Computed values

According to revPBE, a neutral Hf-on-Zr antisite in Zr2HfTiO8 (space group Immm) (36-atom cell, from the pure elements) (remark: doubtful: it includes the strain energy of another functional's geometry) has a formation energy E_f of -0.10 eV.
At the optB88-vdW level, the theta-Al2O3(100) surface (5.8 Å film) (remark: doubtful) shows an electron affinity of 5.99 eV. Experiment gives Al2O3 (phase not stated) an electron affinity of 1.35 eV.
According to PW91, a (0001)-oriented slab of Pb (about 12 Å thick, with Li for the outermost Pb) (remark: doubtful) has a density of states within about 0.2 eV of the Fermi energy of 0.643 states/eV per atom.
According to PET-MAD-S 1.6 (machine-learned potential), MgO has a bulk modulus B of 163 GPa. Measurements on MgO (Fm-3m) find a bulk modulus of 160 GPa (periclase, isothermal).
At the DFT (r2SCAN) level, a neutral C(i) center in B1 TaC (32-atom cell) shows a density of states within about 0.4 eV of the Fermi energy of 0.272 states/eV per atom.
At the DFT (PBE) level, the α-Bi(11-20) surface (9.2 Å film) shows a WF of 4.07 eV. In the lab, Bi (R-3m) shows a work function of 4.22 eV (photoelectric).
According to PET-OMat-S (machine-learned potential), GaVC2 (space group R3m, no. 160) has a wavenumber of the lowest-lying optical phonon at the Brillouin zone centre (negative if imaginary) of 137.1 1/cm.
At the SevenNet-l3i5 (machine-learned potential) level, the ordered Sc0.4In0.2Al0.4N(100) surface (space group C2/m, no. 12) (13.2 Å film) shows a specific surface energy of 2.11 J/m2.
According to DFT (r2SCAN), a neutral N(C) center in Nb2CN (space group Imm2, no. 44) (32-atom cell) has a density of states within about 0.4 eV of the Fermi energy of 0.449 states/eV per atom.
According to DFT (PBEsol), the HfTiN(100) surface (space group Pmn21, no. 31) (4.7 Å film) has a density of states within about 0.2 eV of the Fermi energy of 0.995 states/eV per atom.
According to DFT (PBEsol), a neutral H(i) center in ScTaB4 (space group Pmmm, no. 47) (24-atom cell) has a largest displacement of a host atom of 0.042 Å.
At the DFT (PBEsol) level, the rock-salt BaO(110) surface (7.8 Å film) shows an ionization potential (IP) of 2.77 eV. As measured, BaO (Fm-3m) has an ionisation energy of 5 eV (photoemission threshold).
According to DFT (PBEsol), FeCo (space group Pm-3m) has a density of states within about 0.2 eV of the Fermi energy of 0.753 states/eV per atom, a spin polarisation in the vicinity of the Fermi level of -64.66 % and a largest local spin magnetic moment μ_spin of 2.683 μB. In the lab, it shows an ordered moment of 3.05 μB (ordered CsCl type, for Fe, approximate).
At the hybrid DFT (HSE06) level, a C(N) center in zinc-blende AlN (1 in 27) shows a calculated largest energy gap near the Fermi level of 3.274 eV, a calculated occupied-unoccupied gap of 0.000 eV, a total magnetization of the cell of 1 μB and a largest local spin magnetic moment μ_spin of 0.382 μB. As measured, undoped AlN (zinc blende, F-43m) has a band gap of 5.34 eV (indirect).
According to DFT (LDA), O substituting for N (next to 3 Sc and 3 Y) in YSc2N3 (space group P-3m1) (1 in 12) has a density of states within about 0.4 eV of the Fermi energy of 0.087 states/eV per atom.
According to AM05, the (10-10) surface of InGa2P3 (space group P63mc) (6.8 Å film) (remark: doubtful: it includes the strain energy of another functional's geometry) has a specific surface energy of 0.60 J/m2.
At the DFT (LDA) level, the CaNi2Si2(100) surface (space group I4/mmm, no. 139) (8.0 Å film) shows a density of states within about 0.2 eV of the Fermi energy of 0.531 states/eV per atom.
According to PET-OMat-S (machine-learned potential), the ordered Ga0.4Al0.6As(11-20) surface (space group Cm, no. 8) (4.0 Å film) has a specific surface energy of 0.53 J/m2.
According to DFT (PBE), LaMnSi2 (space group Cmcm, no. 63) has a net magnetization of 0.48 μB per atom. When it is measured, the net moment is 0.45 μB/atom (extrapolated to infinite field, at 4.2 K, by magnetic measurements, on a polycrystal).
According to MS2, a neutral Ru-on-Ta antisite in TaRuN (space group P4/nmm) (24-atom cell) has a density of states within about 0.4 eV of the Fermi energy of 0.656 states/eV per atom.
At the DFT (PBE) level, a (100)-oriented slab of Fe2Ni3 (about 7 Å thick ({211} on the underlying cubic axes)) shows an a-axis length of 2.513 Å, a b lattice parameter of 6.195 Å, a mean NN distance of 2.434 Å and a vertical distance between the top and bottom atoms of 6.258 Å.
At the DFT (PBEsol) level, a neutral Va(Zn) center in ordered ZnS0.5Se0.5 (space group P-4m2, no. 115) (32-atom cell, from the pure elements) shows a formation energy E_f of 3.48 eV.
According to DFT (PBE), the ordered Ge0.25Si0.75(001) surface (space group P2/m, no. 10) (6.7 Å film, hydrogen-capped) has an ionization potential (IP) of 4.52 eV.
At the HSE06@PBE level, a neutral Va(Mo) center in a sheet of MoTe4Br (36-atom cell) shows a calculated largest energy gap near the Fermi level of 1.323 eV and a calculated occupied-unoccupied gap of 1.323 eV.